Simulation summary

We ran HSE06 on the (110) surface of MnNiN2 (I-42d) (4.5 Å film) and found that its computed band gap Eg is 0.0 eV.
We ran r2SCAN on ZnTa₈(100) (I4/mmm) (9.6 Å slab) and found that its computed band gap Eg is 0.0 eV.
When the (110) surface of Hf4CN3 (P4/mmm) (6.8 Å film) is calculated with HSE12s, the computed band gap Eg is 0.0 eV.
We ran HSE06 on LaNaRb₂F₆ (I4/m) and found that its computed band gap Eg is 8.4 eV.
When Ta3Mo (C2/m) is calculated with HSE06, the computed band gap Eg is 0.0 eV.
We ran HSE06 on MoV₈(100) (I4/mmm) (4.5 Å slab) and found that its computed band gap Eg is 0.0 eV.
We ran PBEsol on ZnAgTi₄ (P4/mmm) and found that its computed band gap Eg is 0.0 eV.
We ran HSE06 on AlAu₂Hf(101̄0) (P6₃/mmc) (3.8 Å slab) and found that its computed band gap Eg is 0.0 eV.
When HfVO4 (P21/c) is calculated with vdW-DF (remark: doubtful: the gap is so narrow that the bands may be crossed or inverted), the computed band gap Eg is 0.1 eV.
We ran r2SCAN on Bi₂RhY(100) (P4/nmm) (6.8 Å slab) and found that its computed band gap Eg is 0.0 eV.
When CoRuSc₂(110) (Fm3̄m) (4.4 Å slab) is calculated with HSE06, the computed band gap Eg is 0.0 eV.
We ran LDA on AuRbSe(100) (Cmcm) (6.8 Å slab) and found that its computed band gap Eg is 1.5 eV.
We ran PBEsol on the (101) surface of alpha-cristobalite GeO2 (P41212) (4.1 Å film) and found that its computed band gap Eg is 3.6 eV. As measured, bulk GeO2 (rutile, P42/mnm) has a band gap of 4.68 eV (10 K, optical absorption).
When Fe4Co5 (I4/mmm) is calculated with r2SCAN, the computed band gap Eg is 0.0 eV.
When MnV₁₀(100) (C2/m) (13.7 Å slab) is calculated with HSE06, the computed band gap Eg is 0.0 eV.
When a (100) surface slab of In₂Au₂Ca (roughly 9 angstroms thick, using the ordered phase's crystallographic axes) is calculated with HSE12, the computed band gap Eg is 0.0 eV.
When the (100) surface of CaLa2ThN4 (I4/mmm) (7.7 Å film) is calculated with HSEsol, the computed band gap Eg is 2.0 eV.
We ran HSE06 on lead metastannate (R3̄c) and found that its computed band gap Eg is 3.0 eV. When PbSnO3 (Fd-3m) is measured, the band gap is 2.8 eV (powder, UV-vis diffuse reflectance).
We ran N12 on Ca₂AsH (P4/nmm) and found that its computed band gap Eg is 0.6 eV.
We ran HSE06 on Y₂CF₂ (P3̄m1) and found that its computed band gap Eg is 2.0 eV.
When the (101) surface of Ta2Nb2Mn (I4/mmm) (12.4 Å film) is calculated with HISS, the computed band gap Eg is 0.0 eV.
When MoTaN(112̄0) (R3m) (4.4 Å slab) is calculated with rev-vdW-DF2, the computed band gap Eg is 0.0 eV.
When MoVS3Se (Cm) is calculated with HSEsol, the computed band gap Eg is 0.0 eV.
We ran HSE12 on Bi₂Ca₃Sb(101̄0) (P6₃/mcm) (14.3 Å slab) and found that its computed band gap Eg is 0.0 eV.